Calculated properties

According to MACE-MPA-0 (machine-learned potential), AuAlNBr in R3m, no. 160 (remark: doubtful: it includes the strain energy of another functional's geometry) has a formation enthalpy of 0.2 eV per atom. At the MACE-MPA-0 (machine-learned potential) level, TaRuZn2 in Fm-3m shows a formation enthalpy of 0.1 eV per atom. According to GGA-PBE, Sr<sub>3</sub>CuFe<sub>2</sub>O<sub>6</sub> in P4/mmm, no. 123 has a net magnetization of 0.5 Bohr magnetons per atom. According to GGA-PBEsol, Ta<sub>3</sub>C<sub>2</sub>Si in P6<sub>3</sub>/mmc, no. 194 has an elastic constant C<sub>33</sub> of 351.8 GPa, an elastic constant C<sub>44</sub> of 196.2 GPa, a VRH Poisson's ratio of 0.307, a polycrystalline P-wave velocity of 5.669 km s⁻¹, a v<sub>t</sub> (polycrystal) of 2.993 km s⁻¹ and an elastic Debye temperature θ<sub>D</sub> of 427.8 K. According to mBJ, Zn<sub>2</sub>SSe in P3m1, no. 156 ((0001) plane strained biaxially by +1%) has a m<sub>e</sub>* of 0.24 m_0. When GaAs (F-43m) is measured, the volume is 22.59 Å³/atom (diffraction). According to PBEsol+D3(BJ), SC16 GaAs has a V/N of 21 A^3/atom. At the DFT-LDA level, Ti<sub>2</sub>SiGe in Pmmm, no. 47 ((001) plane strained biaxially by -0.5%) shows a mean density of states in a window of roughly ±0.2 eV centred on E<sub>F</sub> of 0.584 states/eV per atom, a strain energy of 0.501 meV/atom and a direction-averaged in-plane stress σ<sub>ip</sub> (positive for tension) of -1.010 GPa. According to PET-OMAD-S (machine-learned potential), Ti<sub>4</sub>Si<sub>3</sub>Ge in P2/m, no. 10 ((100) plane strained biaxially by +2%) has a strain energy of 5.253 meV/atom and a direction-averaged in-plane stress σ<sub>ip</sub> (positive for tension) of 2.712 GPa.